[r²SCAN] Ni4AuS8 (F-43m): calculated electronic band gap = 0.0 eV
[r2SCAN+rVV10] RhGeTe4 (Cmc21): calculated electronic band gap = 0.0 eV
[r2SCAN+rVV10] Cs2ScInBr6 (R-3): calculated electronic band gap = 2.4 eV
[HSE] Cs3(B12H12)I (R-3m): calculated electronic band gap = 5.7 eV
[HSE] NiIrS4 (P21/c): calculated electronic band gap = 0.8 eV
[HSE] C4H8Cl3MnN (Cmc21): calculated electronic band gap = 5.4 eV
[HSE] BaCoOS (Cmcm): calculated electronic band gap = 3.1 eV; vs measured: band gap = 1.3 eV (single crystal, 295 K, optical conductivity from reflectance)
[HSE] Sr2Sc2Ge2O (I4/mmm): calculated electronic band gap = 0.0 eV